| compound | space group | system | functional | calculated band gap [eV] | observed |
|---|---|---|---|---|---|
| Ti3Sr2BaO9 | P-3m1 | (0001) biaxial strain, ε_∥ = +2%, ε_⊥ = 0 | DFT-PBE | 1.62 | - |
| KF | Fm-3m | (001) plane strained biaxially by +2.4% | DFT-PBE | 6.02 | unstrained KF (Fm-3m): band gap 11.0 eV |
| AuRbC2N2 | R-3 | lattice fixed to that of KAuC2N2 | DFT-PBE | 2.96 | - |
| AlGaSc2O6 | Cm | - | DFT-PBEsol | 3.90 | - |
| WHf4C5 | R-3m | [0001] axis strained by +2.4%, remaining dimensions unchanged | DFT-r2SCAN | 0.00 | - |
| Li3In | I4/mmm | on the lattice of Li3Al | rSCAN | 0.00 | - |
| SnSiO4 | C2221 | - | HSE06@PBE | 4.73 | - |
| monoclinic AlGaO3 | - | [010] axis strained uniaxially by +1.5% | PBE0@PBE | 5.52 | AlGaO3 (alloy, R-3c): band gap 6.45 eV (film, XPS energy-loss onset) |
| Al3Ga3As5Sb | P3m1 | (0001) plane strained biaxially by +2% | DFT-r2SCAN | 0.20 | - |
| HfKCsF6 | P3m1 | - | HSE06@PBE | 9.51 | - |
| BeBrCl | Pbam | [001] axis strained uniaxially by -2% | HSE06@PBE | 6.87 | - |
| RuRe | R-3m | - | DFT-PBE | 0.00 | - |
| MgCaAsBr | Pmm2 | lattice fixed to that of CaMgAsI | DFT (LDA) | 0.76 | - |
| 3C-SiC | - | (111) plane strained biaxially by +2% | PBEsol+D3(BJ) | 1.14 | unstrained SiC (F-43m): band gap 2.3 eV |
| PtZrSi | F-43m | - | PW91 | 1.34 | - |
| HfSi5N8 | Pm | - | AM05 | 2.74 | - |